Computed values

formula	symmetry	system	theory	remark	net spin moment [Bohr magnetons per atom]	experimental value
double perovskite LiLa2RuO6	-	+1.5% [010] uniaxial strain, lateral dimensions fixed	DFT-PBE	not the ground state	0.3	-
Fe1 Pd1	Pm-3m, #221	under 3 GPa pressure	DFT-PBEsol	not the ground state	1.7	Fe1 Pd1 (alloy, Fm-3m) at ambient pressure: saturation moment per atom 1.685 μB (magnetic induction)
cubic Mn3Ga	Fm-3m	+4.5% uniaxial strain along [110]	DFT (LDA)	-	0.0	Mn3Ga (cubic D0_3, Fm-3m): saturation moment per atom 0.133 μB (film, 300 K, on V-buffered MgO, possible atomic disorder)
Heusler VMn2Al	Fm-3m	-	DFT-r2SCAN	doubtful	1.0	saturation moment per atom 0.5 μB (L2_1 Heusler)
MnPt3Ni2	P2/m	-	WC	-	0.5	-
Co1 Fe2 Pt1	Pmmm, #47	-	DFT-PBEsol	-	1.8	-
Fe4 Mo10 Ru1	Amm2, #38	-	DFT-PBE	-	0.2	-
Fe2 Mn1 Ni2 Pt3	Pmm2, #25	-	SCAN	not the ground state	1.7	-
Co1 Ru4	R-3m, #166	ε_biax = +2.4% in the (0001) plane, all other strains zero	DFT-PBE	-	0.3	-
half-Heusler CuMnSb	-	-	r2SCAN+rVV10	not the ground state	1.6	-
Mn1 Ni5 O8	F-43m, #216	-	PBE+U	-	0.9	-
MnP-type FeP	-	-	PBE+D2	-	0.0	-
Cr1 Mn2 O6 Tl1	P21/c, #14	-	DFT-r2SCAN	-	1.1	-
Li1 Mn2 Na1 S4	Pmm2, #25	-0.5% (001) biaxial strain	DFT-PBE	not the ground state	1.0	-
Eu3 Ir4 Sn4	I-43m, #217	-	PBE+U	-	1.9	-
Ca1 Co2 P2	I4/mmm, #139	-	revPBE	-	0.2	-